First-principles data

formula  space group  system  theory  volume [Å³ per atom]  experiment
MnCo7  Cmm2, No. 35  +2% uniaxial strain along [100]  MEAM (force field)  11.2  -
KYHf2O6  Amm2, No. 38  -  PBE  14.0  -
BiSbO4 (bismuth antimonate)  Pnna, No. 52  at 5 GPa  PET-MAD-S 1.6 (machine-learned potential)  13.0  BiSbO4 (C2/c) at ambient pressure: volume = 12.86 Å³/atom (293 K, diffraction)
PtNiAlAs  Pmn21, No. 31  -0.75% biaxial strain in the (001) plane  PET-MAD-S 1.6 (machine-learned potential)  14.7  -
Cu2CdHfO4  P-3m1  -  PBE  14.5  -
AuAg3In3Ga  Amm2, No. 38  -2% biaxial strain in the (010) plane  PET-OMat-S (machine-learned potential)  20.2  -
Co2GeO4  Fd-3m  -  rigid-ion Morse (force field)  10.4  -
RuAl2  I4/mmm, No. 139  -  PET-OMat-S (machine-learned potential)  14.0  -
Ti2W2AlC3  P3m1, No. 156  +1% uniaxial strain along [0001]  PBE  12.1  -
NaMnBi  P4/nmm, No. 129  +1.5% biaxial strain in the (110) plane  r²SCAN  26.7  -
In2Al3P3As2  R3m  -  RPBE  24.9  -
Ti2MoWCN  Imm2, No. 44  +1.5% biaxial strain in the (001) plane  optB88-vdW  12.8  -